{"compound": "Ti₂Hf₃Nb₂C₇", "space_group": "Imm2", "method": "GGA-PBEsol", "formation energy [eV/atom]": -0.9}
{"compound": "Rb₃PBr₆", "space_group": "Fm3̄m", "method": "GGA-PBE", "formation energy [eV/atom]": -1.2}
{"compound": "cubic BaSnO3", "space_group": "Pm-3m", "method": "GGA-PBEsol", "formation energy [eV/atom]": -2.3}
{"compound": "ordered Hg₀.₅Zn₀.₅S", "space_group": "R3m", "method": "LDA", "formation energy [eV/atom]": -0.7}
{"compound": "GeO2", "space_group": "C2221", "method": "PBE+D3(BJ)", "formation energy [eV/atom]": -1.5, "measured": "GeO2 (amorphous): formation enthalpy = -128.3 kcal/mol (298 K, glass)"}
{"compound": "ZrNi5", "space_group": "F-43m", "method": "LDA", "formation energy [eV/atom]": -0.4, "measured": "formation enthalpy = -210 kJ/mol, or -0.362 eV per atom"}
{"compound": "PtGe3S2Se2", "space_group": "Imm2", "method": "MACE-MPA-0 (machine-learned potential)", "formation energy [eV/atom]": -0.1}
{"compound": "NbCu", "space_group": "P4/nmm", "method": "GGA-PBE", "formation energy [eV/atom]": 0.1}
{"compound": "GeIn₂Te₄", "space_group": "R3m", "method": "LDA", "formation energy [eV/atom]": -0.2}
{"compound": "Pb5C4Ge", "space_group": "Imm2", "method": "PET-OMat-S (machine-learned potential)", "formation energy [eV/atom]": 1.3}
{"compound": "Sn3Ge3As8", "space_group": "R3", "method": "r²SCAN", "formation energy [eV/atom]": 0.1}
{"compound": "RbAg₃O₂", "space_group": "P3̄m1", "method": "LAK", "remark": "doubtful: it includes the strain energy of another functional's geometry", "formation energy [eV/atom]": -0.5}
{"compound": "Ga₇BAs₈", "space_group": "Pm", "method": "GGA-PBEsol", "formation energy [eV/atom]": -0.2}
{"compound": "Ba₂CoTaO₆", "space_group": "P4/mmm", "method": "revPBE", "remark": "doubtful: it includes the strain energy of another functional's geometry", "formation energy [eV/atom]": -2.3}
{"compound": "ordered Cd₀.₂Zn₀.₈S", "space_group": "R3m", "method": "GGA-PBEsol", "formation energy [eV/atom]": -0.8}
{"compound": "tin triphosphide", "space_group": "R3̄m", "method": "GGA-PBE", "formation energy [eV/atom]": 0.0}